First-principles data

Within PBE+U, Rb2Mn2O3F2 (C2/m) is found to have a net moment of 0.89 μB per atom. α-WB (I41/amd) (-2% biaxial strain in the (001) plane) was studied in DFT (LDA), where its density of states within about 0.2 eV of the Fermi level equals 0.291 states/eV per atom and its mean in-plane stress, positive in tension equals -13.63 GPa. Within GFN1-xTB (tight binding), Mo3ReS8 (P-6m2) ((0001) in-plane biaxial strain of -2.4%) (remark: doubtful: it relaxed to a cell whose proportions differ from the given one's by over 8%) is found to have a volume of 17.0 Å³ per atom. Within DFT (PBEsol), ordered Hg0.5Zn0.5S (P6_3mc) (+4.5% [1-100]/[0001] shear strain) is found to have a hole mass (harmonic mean over directions) of 0.165 m_e, an energy relative to the unstrained cell of 2.904 meV/atom and a shear stress of 0.936 GPa. Within Stillinger-Weber (force field), Cd5ZnS3Se3 (P3m1) (-1% biaxial strain in the (0001) plane) is found to have a volume of 24.9 Å³ per atom. Within DFT (PBEsol), Cu2InAlTe4 (I-4) is found to have a lattice constant a of 6.085 Å, a lattice constant c of 12.15 Å, a density of 5.752 g/cm³, a mean distance to the nearest neighbour of 2.592 Å, a shortest distance from Te to its first shell of neighbours of 2.547 Å and a longest distance from Te to its first shell of neighbours of 2.796 Å. tantalum monophosphide (I4_1md) (uniaxial [100] strain of -4.5%, laterally clamped) was studied in PET-OMAD-S (machine-learned potential), where its lowest optical phonon at the zone centre (negative if imaginary) equals 141.1 cm⁻¹. zinc-blende titanium(IV) carbide (F-43m) was studied in SCAN, where its theoretical band gap equals 0.67 eV. NbTiO4 (I-4m2) was studied in HSEsol, where its net moment equals 0.10 μB per atom. Ta3Co3Ge2Si (P-6) was studied in DFT (PBEsol), where its density of states within about 0.2 eV of the Fermi level equals 0.756 states/eV per atom. Within PBEsol+SOC, Cd3BeS2Se2 (Cmm2) is found to have a mean electron mass of 0.14 electron masses. MnGa4 (Im-3m) was studied in MS2, where its theoretical band gap equals 0.00 eV. In experiments on it, the band gap is 0 eV (a metal, no gap).